Task: estimate the HSE06 result for Pd2P (Fm-3m).
Answer: calculated VBM–CBM gap 0.00 eV

Q: What does rVV10 give for a two-dimensional structure of NbF4 (I4/mmm) (2 monolayers)?
A: The calculated VBM–CBM gap is 0.00 eV.

Q: What does HSE12 give for CuAgHgSnTe4 (C2)?
A: The calculated VBM–CBM gap is 0.55 eV.

Task: estimate the PBEsol result for ScCo2Sn (P4/mmm).
Answer: calculated VBM–CBM gap 0.00 eV

Task: estimate the r²SCAN result for TiAl3Ir4Co16 (P-43m) (remark: doubtful).
Answer: calculated VBM–CBM gap 0.00 eV

Q: What does optB88-vdW give for the (100) surface plane of SrMg2Rh2 (P4/mbm) (slab thickness = 3.9 Å)?
A: The calculated VBM–CBM gap is 0.00 eV.

Q: What does LDA give for Ti5C2N3 (Immm)?
A: The calculated VBM–CBM gap is 0.00 eV.

Q: What does HSE06 give for the (10-11) surface plane of Ta6Mo (R-3) (slab thickness = 8.2 Å)?
A: The calculated VBM–CBM gap is 0.00 eV.

Q: What does r²SCAN give for Zn2TaN3 (C2/m)?
A: The calculated VBM–CBM gap is 1.38 eV.
In the lab, Zn2TaN3 (alloy, P63mc) shows a band gap of 2.4 eV (film, UV-Vis absorption).

Task: estimate the r²SCAN result for the (001) surface plane of CrAl12 (Im-3) (slab thickness = 11.2 Å).
Answer: calculated VBM–CBM gap 0.00 eV

Q: What does HSE06 give for a film, in (110) orientation, of HfIrSn (~9 Å thick)?
A: The calculated VBM–CBM gap is 0.00 eV.

Q: What does HSE12s give for Cu2Au2In5Sn3 (Fmm2)?
A: The calculated VBM–CBM gap is 0.00 eV.

Task: estimate the HSE06 result for the (100) surface plane of WRh8 (I4/mmm) (slab thickness = 8.1 Å).
Answer: calculated VBM–CBM gap 0.00 eV

Task: estimate the HSE06 result for inverse perovskite Ba3GeO (Pnma).
Answer: calculated VBM–CBM gap 0.62 eV
In the lab, it shows a band gap of 0.58 eV (orthorhombic inverse perovskite, ceramic, 300 K, diffuse reflectance).

Q: What does PBEsol give for Nb3Mo (Fmmm)?
A: The calculated VBM–CBM gap is 0.00 eV.

Task: estimate the HSE06 result for the (100) surface plane of Mn3Zn2Ga2 (C2/m) (slab thickness = 9.0 Å).
Answer: calculated VBM–CBM gap 0.00 eV

Q: What does HSE06 give for PbBi2Te3Se (Pm)?
A: The calculated VBM–CBM gap is 1.05 eV.

Task: estimate the HSE12s result for a film, in (100) orientation, of Rh4NiZn (around 13 Å in thickness, indices relative to the ordered structure's axes, outermost Ni exchanged for Co).
Answer: calculated VBM–CBM gap 0.00 eV

Task: estimate the PBEsol result for the (010) surface plane of KCl2 (C2/m) (slab thickness = 10.8 Å).
Answer: calculated VBM–CBM gap 1.58 eV

Task: estimate the HISS result for Nb5Co5RuPt (Imm2).
Answer: calculated VBM–CBM gap 0.00 eV

Task: estimate the r2SCAN+rVV10 result for the (100) surface plane of Cs2PdTe2 (Immm) (slab thickness = 4.1 Å).
Answer: calculated VBM–CBM gap 0.38 eV

Task: estimate the r²SCAN result for YGe (Pnma).
Answer: calculated VBM–CBM gap 0.00 eV
Experiment gives YGe (Cmcm) a band gap of 0 eV (metallic, no gap).

Task: estimate the WC result for ScI3 (R-3).
Answer: calculated VBM–CBM gap 2.09 eV

Task: estimate the HSEsol result for the (100) surface of CaZn2GaSi (I-4m2) (6.0 Å film).
Answer: calculated VBM–CBM gap 0.00 eV